First-principles data

Compound & Symmetry & Case & observed & Functional & Result \\
\hline
MgLa2TiO6 & P21/c & +3% uniaxial strain along [100], other dimensions held & - & rVV10 & theoretical lowest direct band-gap energy E$_{dir}$ 3.035 eV \\
Ga$_3$SbBi$_2$ & P3m1, trigonal & using the In$_3$SbBi$_2$ cell parameters & - & GGA-PBEsol & N(E) within ~0.2 eV of E$_F$ 0.133 states/eV per atom \\
In$_3$GaAsBi$_3$ & Pmm2, orthorhombic & - & - & GGA-PBEsol & average volume per atom 33.7 Å³ per atom \\
PbSnSTe & R3m, rhombohedral & ε$_{biax}$ = -1.5% in the (0001) plane, all other strains zero & - & LDA & total energy per atom referenced to zero strain 5.112 meV per atom; ⟨σ$_∥$⟩ (tension positive) -2.055 GPa \\
ScLaLuAlO$_6$ & R3, rhombohedral & using the ScLaBiAlO$_6$ cell parameters & - & LDA & mean nearest-neighbor separation 2.015 Å; avg. NN distance at the Lu site (6 neighbors) 2.274 Å \\
TiNbCSi & R3m, rhombohedral & - & - & GGA-PBEsol & E$_{form}$ -0.66 eV atom⁻¹ \\
intermetallic AgCuAu & I4mm, tetragonal & 16 GPa & - & GGA-PBEsol & average volume per atom 13.9 Å³ per atom \\
Ba3HfTi2O9 & Pmm2 & -2.4% biaxial strain in the (100) plane & - & PET-OMat-S (machine-learned potential) & total energy per atom referenced to zero strain 13.86 meV per atom; ⟨σ$_∥$⟩ (tension positive) -7.012 GPa \\
rock-salt TaC & Fm-3m & - & volume 11.04 Å³/atom (diffraction) & MS2 & average volume per atom 11.0 Å³ per atom \\
MgPbO$_2$ (magnesium lead oxide) & - & two-dimensional (2D) nanosheet, +3% in-plane biaxial strain & - & PET-OMAD-S (machine-learned potential) & total energy per atom referenced to zero strain 18.63 meV per atom; average in-plane stress σ$_{2D}$ (+ tensile, − compressive) 2.376 N/m \\
V3SbO6 & R3 & - & - & PBE+U & E$_{form}$ -2.19 eV atom⁻¹ \\
Cr$_4$S$_3$OBr$_4$ & - & two-dimensional (2D) nanosheet, +2% in-plane biaxial strain & - & GGA-PBEsol & maximum site-projected spin moment 2.793 μB; total energy per atom referenced to zero strain 7.023 meV per atom; average in-plane stress σ$_{2D}$ (+ tensile, − compressive) 2.218 N/m \\